Calculated properties

| Crystal | Symmetry | Case | Method | Remark | Result | experiment |
|---|---|---|---|---|---|---|
| GaSrGe(11-28) | P63/mmc | - | r2SCAN+rVV10 | - | specific surface energy 0.84 J m⁻² | - |
| defect chalcopyrite zinc indium telluride | - | temperature: 600, bands: hse06, carriers: holes, doping: 19 | AMSET without the carriers' screening of phonons (r2SCAN's bands fitted to HSE06's, with spin-orbit coupling) | - | AMSET-predicted Seebeck coefficient α at nh = 10¹⁹ cm⁻³ and T = 600 K 373 μV/K; maximum p-type power factor at 600 K from AMSET 13.3 μW/(cm K²); peak thermoelectric power factor (PF) for holes along the most favorable axis calculated with AMSET at 600 K 13.4 μW/(cm K²); thermoelectric power factor (PF) anisotropy ratio, best/worst axis, with hole doping optimized for the best axis (AMSET, T = 600 K) 1.0; peak p-type ZT at 600 K with an assumed lattice thermal conductivity 0.55 | - |
| ordered MoAs1.5P0.5 | Cm | - | DFT-r2SCAN | - | K0 160 GPa | - |
| ReAlGe | I4mm | (103) surface | DFT-r2SCAN | may be polar | specific surface energy 2.31 J m⁻² | - |
| Ru2LaGe2 | I4/mmm | - | r2SCAN+rVV10, from the Fermi surface | - | mean plasma frequency 4.05 eV | - |
| magnesium carbodiimide | R-3m | - | r2SCAN+rVV10 | - | K0 109 GPa | - |
| Pt3SrO6 | Cmmm | - | the Bethe-Salpeter equation for an X-ray absorption spectrum (on r2SCAN's bands) | at one of O's 2 sites | O K-edge XANES first-peak cross section (BSE) 2.41 Mb | - |
| Ni2Co3Y(11-20) | P6/mmm | - | DFT-r2SCAN | - | specific surface energy 2.02 J m⁻² | - |
| V3WAl2C2 | P3m1 | - | linear response in r2SCAN | - | electron-phonon coupling constant λ 0.31 | - |
| SnRbH | P21/m | - | r2SCAN+rVV10 | - | shear modulus G 8 GPa; Young's modulus E 21 GPa | - |
| Cu3Pt4La2(0 2 1) | Cmce | - | DFT-r2SCAN | - | specific surface energy 1.18 J m⁻² | - |
| Sc2SeS | R-3m | - | r2SCAN with the coupling to phonons | - | γ (r2SCAN, with SOC correction if any) 6.52 mJ/(mol K²) | - |
| ZnTlAsO4 | P21 | - | G0W0@r2SCAN | - | calculated Eg,dir − Eg (G0W0, no excitonic effects) 0.14 eV | - |
| Tl2Pr | Cmmm | - | r2SCAN, at 300 K with vibrations | - | equilibrium volume at 300 K (r2SCAN + phonons) 29.39 Å3/atom | - |
| NdAlGe | I41md | - | DFT-r2SCAN | - | mean atomic volume 22.2 Å3/atom | - |
| BaZnF4 | Cmc21 | (010) surface | r2SCAN+rVV10 | - | specific surface energy 0.46 J m⁻² | - |
| BaTeO3 | P21/m | - | B3LYP | without LO-TO splitting | top zone-centre optical mode 739 cm-1 | highest zone-centre phonon 750 cm⁻¹ (infrared absorption) |
| Bi4Se2S | R-3m | - | vdW-DF3-opt2 | - | ΔHf -0.28 eV/atom | - |
| rock-salt ScC | Fm-3m | - | linear response in r2SCAN | - | electron-phonon coupling constant λ (r2SCAN) 0.60 | - |
| SbI3Br2Cl6 | P-1 | - | the Bethe-Salpeter equation for an X-ray absorption spectrum (on r2SCAN's bands) | at one of Cl's 3 sites | Cl K-edge XANES first-peak cross section (BSE) 0.20 Mb | - |
| CsCl-type MgSc | - | - | r2SCAN, with independent particles | - | k_film(248 nm) 1.94; n (film, λ = 248 nm) 2.19 | - |
| PbSiTe2 | Pm | - | r2SCAN+rVV10 | - | ΔHf -0.06 eV/atom | - |
| bismuth sulphide | Pnma | - | DD-r2SCANH with spin-orbit coupling | - | calculated bandgap energy 1.39 eV | band gap 1.3 eV (direct) |
| Ta3S2 | Aem2 | - | DFT-r2SCAN | - | calculated bandgap energy 0.00 eV | - |